Calculated properties

compound	symmetry	case	functional	remark	result	expt.
Sc6Ir5Pt	Cmmm	neutral iridium-site vacancy (site 2 of 3), supercell of 36 atoms	PBEsol	doubtful	electronic density of states near the Fermi level (within about 0.4 eV) 0.408 states/eV per atom	-
SrPdGa2	R-3m	(11-20) facet, 10.8 Å thick layer	LDA	-	electronic density of states near the Fermi level (within about 0.2 eV) 0.744 states/eV per atom	-
VCrB2	Amm2	neutral V vacancy, 28-atom cell	HSE06	-	electronic density of states near the Fermi level (within about 0.4 eV) 0.268 states/eV per atom	-
ordered Zr0.5Ti0.5SnS4	P2/m	-	mBEEF	doubtful: the average over energy may be far from the value at the Fermi level itself, and can even change the other way	electronic density of states near the Fermi level (within about 0.4 eV) 0.089 states/eV per atom	-
KNa2Sb	Fm-3m	(110) facet, 5.4 Å thick layer	HSE06	-	calculated bandgap energy 0.79 eV	bulk KNa2Sb (Fm-3m): band gap = 1.0 eV
FeNbGe2	P4/nmm	titanium substituting for niobium, on 1 of 8 sublattice sites	PET-OMat-S (machine-learned potential)	-	substitutional energy -0.46 eV	-
TiTaCo3Cu	R3m	-	PBEsol	-	lattice constant a 4.739 Å; lattice constant c 11.31 Å	-
ordered BaSn0.5Si0.5Ge	Pc	-	PET-OMat-S (machine-learned potential)	-	formation energy per atom -0.46 eV per atom	-
CuCoGaO4	Imma	manganese substituting for cobalt, on 1 of 4 sublattice sites	r2SCAN	not the ground state; doubtful	electronic density of states near the Fermi level (within about 0.4 eV) 0.300 states/eV per atom; DOS spin polarization near E_F -32.54 %; total spin moment m_s of the cell 14.07 μ_B; maximum site-projected spin moment 3.813 μ_B	-
Sr4Sn4O11	Pm	arsenic substituting for tin (5-fold site), on 1 of 8 sublattice sites	HSE06	-	calculated E_gap (HOMO-LUMO) 0.000 eV	-
Mg2HgS3	Fdd2	antimony substituting for mercury, on 1 of 4 sublattice sites	PBEsol	-	total spin moment m_s of the cell 1 μ_B; maximum site-projected spin moment 0.280 μ_B	-
YTiGe	I4/mmm	(100) facet, 6.0 Å thick layer	PBEsol	-	magnetization M 0.31 μB/atom	-
BaAg2Te2	Pnma	(010) facet, 6.9 Å thick layer	r2SCAN	doubtful: it includes the strain energy of another functional's geometry	surface energy per unit area 0.47 J m-2	-
Zr2TiC3	I4/mmm	W substituting for Ti, 1 in 5	PBEsol	-	electronic density of states near the Fermi level (within about 0.4 eV) 0.214 states/eV per atom	-
CaMgCu	Pbcm	(100) facet, 17.1 Å thick layer	HSE06	-	work function 2.87 eV	-
In2S3	Cmc21	sheet, 2 layers	r2SCAN+D3(BJ)-ATM	-	electron band mass 0.23 m_e	-
LiGaO2	R3m	-	DD-RSH-CAM	-	calculated bandgap energy 4.32 eV	LiGaO2 (Pna21): band gap = 5.6 eV (powder, optical band gap)
YRuZn4	F-43m	neutral Y vacancy, 24-atom cell, from the pure elements	MACE-MPA-0 (machine-learned potential)	-	energy of formation 3.34 eV	-
Ca3MgPd8	Cm	neutral Mg-on-Pd antisite (site 3 of 4), 36-atom cell	r2SCAN	-	average nearest-neighbor outward relaxation at the defect site -0.067 Å; largest host-atom relaxation distance 0.117 Å	-
ZrSn2S2Se4	C2/m	-	rVV10	-	frequency of the lowest Γ-point optical mode (negative values denote imaginary frequencies) 19.34 cm-1	-
β-magnesium molybdate	-	titanium substituting for magnesium (site 2 of 2), on 1 of 4 sublattice sites	PBEsol	-	substitutional energy 0.61 eV	-
MgLa2P2	P4/mbm	(100) facet, 11.5 Å thick layer	r2SCAN	-	surface energy per unit area 1.54 J m-2	-
CoPt4Pd	P4/mmm	(110) facet, 7.7 Å thick layer	r2SCAN	-	work function 5.34 eV	-
Heusler TiCo2Al	-	gallium substituting for aluminum, on 1 of 8 sublattice sites	PBEsol+DMFT	-	maximum dynamically screened moment of a d shell in the paramagnetic state 0.363 μ_B; maximum equal-time d-shell moment 1.581 μ_B	-